Simulation summary

- WO$_2$Cl$_2$ (space group Pmc2$_1$), (100)-plane biaxial strain: -3%: DFT (LDA) calculated E$_{gap}$ 0.87 eV; vs measured: unstrained WO2Cl2 (Cc): band gap = 2.8 eV (UV-vis diffuse reflectance)
- NbNi$_4$Ga (space group C2/m): DFT-PBEsol calculated E$_{gap}$ 0.00 eV
- Sr$_2$TlInBr$_5$Cl (space group P1): vdW-DF-cx calculated E$_{gap}$ 3.58 eV
- AgGaTe2 (space group I-42d), +3% biaxial strain in the (110) plane: DFT-HSE06 calculated E$_{gap}$ 1.05 eV; vs measured: unstrained AgGaTe2 (I-42d): band gap = 1.32 eV
- HfSn$_2$S$_3$Se$_3$ (space group P3m1): evGW0@r2SCAN calculated E$_{gap}$ 1.57 eV
- W3MoS5Se3 (space group P3m1), +1.6% uniaxial strain along [11-20], other dimensions held: DFT (LDA) calculated E$_{gap}$ 0.53 eV
- Sc$_2$InAl$_3$N$_6$ (space group P-3m1), (0001)-plane biaxial strain: -0.8%: SCAN0 calculated E$_{gap}$ 3.38 eV
- CsMgZnBO3Br2 (space group R3): DFT-PBEsol calculated E$_{gap}$ 4.17 eV
- SrAl$_2$C$_2$ (space group P-3m1), (0001)-plane biaxial strain: -1%: M06 calculated E$_{gap}$ 1.90 eV
- TlPO$_4$ (space group I-4): DFT-HSE06 (remark: doubtful: it relaxed to a cell whose proportions differ from the given one's by over 8%) calculated E$_{gap}$ 3.90 eV
- ordered BeCd$_{0.25}$Zn$_{0.75}$S$_2$ (space group P3m1): DFT-HSE06 calculated E$_{gap}$ 3.29 eV
- ordered Ga$_{0.4}$Al$_{0.6}$As$_{0.6}$Sb$_{0.4}$ (space group Imm2): DFT-HSE06 calculated E$_{gap}$ 1.42 eV
- BaNbP$_2$O$_8$ (space group C2/m), +0.75% [100] uniaxial strain: DFT-PBEsol (remark: doubtful: a missing or small moment may come from starting with too little spin, or none) calculated E$_{gap}$ 0.00 eV
- Ru$_3$CuAl$_2$ (space group P3m1): HSE12s+SOC calculated E$_{gap}$ 0.00 eV
- Sc3Ir3Rh3AlGa2 (space group Imm2): DFT-HSE06 calculated E$_{gap}$ 0.00 eV
- SnS$_2$ (space group R-3m), (0001)-plane biaxial strain: +1.6%: N12-SX calculated E$_{gap}$ 2.16 eV; vs measured: unstrained SnS2 (P-3m1): band gap = 2.28 eV (single crystal, XPS and inverse photoemission)
- wurtzite MgO (space group P63mc): DFT-r2SCAN calculated E$_{gap}$ 4.23 eV; vs measured: MgO (Fm-3m): band gap = 7.7 eV (approximate)
- Fr$_2$MoOI$_5$ (space group I4mm): MN15-L (remark: not the ground state) calculated E$_{gap}$ 1.11 eV
- MgRuNi$_2$C (space group P4/mmm): AM05 calculated E$_{gap}$ 0.00 eV
- Sc$_3$AlN (space group P6$_3$/mmc): WC calculated E$_{gap}$ 0.00 eV
- CaAl$_2$Te$_4$ (space group P4/nbm): ωB97X calculated E$_{gap}$ 6.12 eV
- Nb2VAu9 (space group P-3m1): DFT-HSE06 calculated E$_{gap}$ 0.00 eV
- ordered Mg$_{0.5}$Hg$_{0.5}$S (space group I-42d): DFT-HSE06 calculated E$_{gap}$ 2.26 eV
- ordered ZnGeP$_{1.5}$Sb$_{0.5}$ (space group C2), -1.2% [010] uniaxial strain: MS0 calculated E$_{gap}$ 1.14 eV
- BaSnS$_2$ (space group P2$_1$/m): DFT-r2SCAN calculated E$_{gap}$ 1.07 eV; vs measured: BaSnS2 (monoclinic, P21/c): band gap = 2.4 eV
- ScO$_2$ (space group C2/m), +3% [100] uniaxial strain: r2SCAN0 calculated E$_{gap}$ 6.32 eV
- ordered Hf$_{1.5}$Zr$_{0.5}$Sn (space group P-4m2): WC calculated E$_{gap}$ 0.00 eV
- Hf$_2$ZnN (space group Cmcm): DFT-r2SCAN calculated E$_{gap}$ 0.00 eV
- InGa$_6$P$_4$Sb$_3$ (space group Cm): DFT-HSE06 calculated E$_{gap}$ 0.73 eV
- MgThIBr5 (space group Cm): r2SCAN+rVV10 calculated E$_{gap}$ 3.56 eV
- Zr$_2$VAl$_3$ (space group R-3m), -2.4% [0001] uniaxial strain: PBEsol+DMFT calculated E$_{gap}$ 0.00 eV
- S (space group Cmcm): HSE06+D3 calculated E$_{gap}$ 2.05 eV; vs measured: S (orthorhombic, Fddd): band gap = 2.6 eV